According to r2SCAN+rVV10, Ge2SiO6 (P42/mnm) has a volume of 8.7 Å³/atom.
At the r2SCAN+U level, HgMnGe2Te2O12 (P-3) shows a volume of 11.9 Å³/atom.
At the r²SCAN level, Be₂GdGe₂ (I4/mmm, #139) shows a volume of 15.9 Å³/atom.
According to r2SCAN+rVV10, WAlCsSi$_{2}$N$_{5}$ (P3m1) has a volume of 20.7 Å³/atom.
According to r²SCAN, Sn$_{4}$Ca$_{12}$NaSbTe$_{18}$ (Cm) has a volume of 32.7 Å³/atom.
According to GGA-PBEsol, HfSc$_{8}$B$_{12}$N$_{2}$F (P$\bar{3}$m1) has a volume of 10.3 Å³/atom.
According to r²SCAN, Ta2Be17 (R-3m) has a volume of 8.8 Å³/atom.
At the r2SCAN+U level, BaMgNi3O8 (R-3m) shows a volume of 13.6 Å³/atom.
At the r²SCAN level, Be$_{4}$ZnS$_{5}$ (P2$_{1}$) shows a volume of 15.4 Å³/atom.
At the GGA-PBEsol level, germanium(IV) oxide (GeO$_{2}$) (I4/m) shows a volume of 11.5 Å³/atom. Measurements on GeO2 (P42/mnm) find a volume of 9.23 Å³/atom (diffraction).
At the r2SCAN+U+rVV10 level, V$_{2}$MgO$_{5}$ (Cmcm) shows a volume of 12.5 Å³/atom.
According to r²SCAN, Bi3Cu3O11 (Pn-3) has a volume of 10.9 Å³/atom.